compound, space group, theory, bulk modulus [GPa], observed
Al₂TeO₆, "P4₂/mnm, no. 136", r2SCAN+U+rVV10, 232, -
VCrIr₂, "P4/mmm, no. 123", r²SCAN, 266, -
ScOs₂, "Fd-3m, no. 227", r2SCAN+rVV10, 255, -
In3Ga5O12, Ia-3d, r²SCAN, 169, -
KBiS2, R-3m, r²SCAN, 43, -
MnPd₃, "P4/mmm, no. 123", r²SCAN, 162, -
AgPbSbS₃, "P2₁/c, no. 14", r²SCAN, 32, -
LiNiSbO₄, "Imma, no. 74", r2SCAN+U, 114, -
Mg₂InTaO₆, "R3, no. 146", r²SCAN, 169, -
Cs₃PdBr₅, "P4/mbm, no. 127", r2SCAN+rVV10, 14, -
BaWO₄-II, -, r²SCAN, 66, "BaWO4 (scheelite, I41/a): bulk modulus 52 GPa (300 K, powder x-ray diffraction under pressure)"
AgBO₂, "Cc, no. 9", r²SCAN, 25, -
Mo₂N, "I4₁/amd, no. 141", GGA-PBEsol, 320, Mo2N (phase not stated): bulk modulus 301 GPa
U2Re3Si5, P4/mnc, r²SCAN, 180, -
Hf₂ZrO, "Cc, no. 9", r2SCAN+rVV10, 155, -
MgSbS₂Cl, "C2/m, no. 12", r2SCAN+rVV10, 40, -
Rb₂SbBr₅, "I4mm, no. 107", r2SCAN+rVV10, 13, -
La₃Re₂O₉, "P-1, no. 2", r2SCAN+rVV10, 150, -
TaW₃, "Fm-3m, no. 225", r2SCAN+rVV10, 298, -
Ni7PtSi8, P-1, r²SCAN, 182, -
K₃Tl₃Bi₂, "Cmcm, no. 63", r2SCAN+rVV10, 18, -
Y₄Ni₃Ir, "Pmm2, no. 25", r²SCAN, 88, -
SrGeN₂, "P2₁/c, no. 14", r2SCAN+rVV10, 103, -
Hg₅Br₂, "C2/m, no. 12", r2SCAN+rVV10, 21, -
Ba₃IrIn, "P2₁/c, no. 14", r²SCAN, 13, -
Ba₄Ag₃In, "Pm, no. 6", r²SCAN, 23, -
Hf4ZrN4, I4/m, r²SCAN, 238, -
LiH₅C₃O₄, "P2₁/c, no. 14", r2SCAN+rVV10, 19, -
InTa₃O₉, "P2₁/m, no. 11", r²SCAN, 127, -
CaPtF₆, "R-3, no. 148", r²SCAN, 19, -
YHfSn, "P4/nmm, no. 129", GGA-PBEsol, 84, -
Ga(NH₃)₃F₃, "P2₁/c, no. 14", r2SCAN+rVV10, 40, -